| compound | space group | system | functional | result | experiment |
|---|---|---|---|---|---|
| HgMgO2 | R-3m | - | r2SCAN meta-GGA | formation energy -1.7 eV atom⁻¹ | - |
| Tl primary knock-on atom in GaAs strained by +2.5% | - | - | VASP (LDA) | e-beam energy at the onset of atomic displacement 606 keV; E_FP 4.88 eV; return barrier E_b 0.127 eV; defect-pair relaxation volume 1.11 Å^3 | - |
| ThAc2O5 | R-3m | - | r2SCAN meta-GGA | total magnetic moment per atom 0.0 Bohr magnetons per atom | - |
| Cu2Yb | P63/mmc | - | r2SCAN meta-GGA | ρ_calc 10.22 g/cm3; decomposition energy (negative if stable) 8 meV/atom; cohesive energy per atom 3.48 eV atom⁻¹; total density of states (TDOS) at E_F 0.63 per eV per atom | - |
| Si–10% Ge alloy with Ga and Sb concentrations of 10^20 and 10^16 cm⁻³ respectively, grown at 900 °C under a hydrogen partial pressure of 10^−1 bar and post-annealed at 300 °C | - | - | Our DFT code (r2SCAN) | log10 of the p-type carrier density in 1/cm³ 20.00; log10 of the solubility limit in cm⁻³ 20.24; chemical potential excess over saturation -0.115 eV | - |
| β-strontium carbodiimide | - | - | r2SCAN+rVV10 | cell volume per atom 17 Å3/atom | volume 17.12 Å³/atom (293 K, diffraction) |
| Mg2BaSi2 (001) | I4/mmm | - | r2SCAN meta-GGA | surface energy γ 0.8 J/m^2 | - |
| Cs2ZnI4 | P21/m | Te on I's site | r2SCAN+rVV10, against HSE06's band edges | donor ionization energy 3.42 eV; dopant acceptor level above the valence band maximum 1.64 eV; deepest defect level measured from the nearest band edge 1.64 eV | - |